* cubic cerium antimonide (CeSb) [Fm3̄m]: DFT-LDA (remark: doubtful: it includes the strain energy of another functional's geometry) heat of formation -0.92 eV atom⁻¹ [measured: formation enthalpy = -252 kJ/mol (calorimetry)]
* orthorhombic MnFe₄Ni₂Ga [Amm2]: r2SCAN meta-GGA (remark: doubtful) heat of formation -0.03 eV atom⁻¹
* monoclinic Cd₄S₃Te [Cm]: BLYP (remark: doubtful: it includes the strain energy of another functional's geometry) heat of formation -0.62 eV atom⁻¹
* tetragonal Ti₂CuH₂ [I4/mmm]: OFR2 (remark: doubtful: it includes the strain energy of another functional's geometry) heat of formation -0.33 eV atom⁻¹
* tetragonal SnGe₂ [I4̄m2]: DFT-LDA (remark: doubtful: it includes the strain energy of another functional's geometry) heat of formation 0.04 eV atom⁻¹
* trigonal Sc₆Sn₂O [P3̄m1]: DFT-LDA (remark: doubtful: it includes the strain energy of another functional's geometry) heat of formation -1.24 eV atom⁻¹
* Mg5PdIn2 [I4/mmm]: HSE06 hybrid DFT (remark: doubtful: it includes the strain energy of another functional's geometry) heat of formation -0.24 eV atom⁻¹
* orthorhombic HfTi₂Ir₂PdZnIn₂ [Amm2]: HSE06 hybrid DFT (remark: doubtful: it includes the strain energy of another functional's geometry) heat of formation -0.71 eV atom⁻¹
* NaLi3O4 [C2/m]: SevenNet-l3i5 (machine-learned potential) heat of formation -1.27 eV atom⁻¹
* monoclinic Mg₂CdZnSe₄ [Cm]: mBEEF (remark: doubtful: it includes the strain energy of another functional's geometry) heat of formation -1.05 eV atom⁻¹
* monoclinic La₂Ni₄Sb₂CN [C2/m]: r2SCAN meta-GGA heat of formation -0.56 eV atom⁻¹
* monoclinic La₂InGaO₆ [C2/m]: DFT (PBEsol) heat of formation -2.66 eV atom⁻¹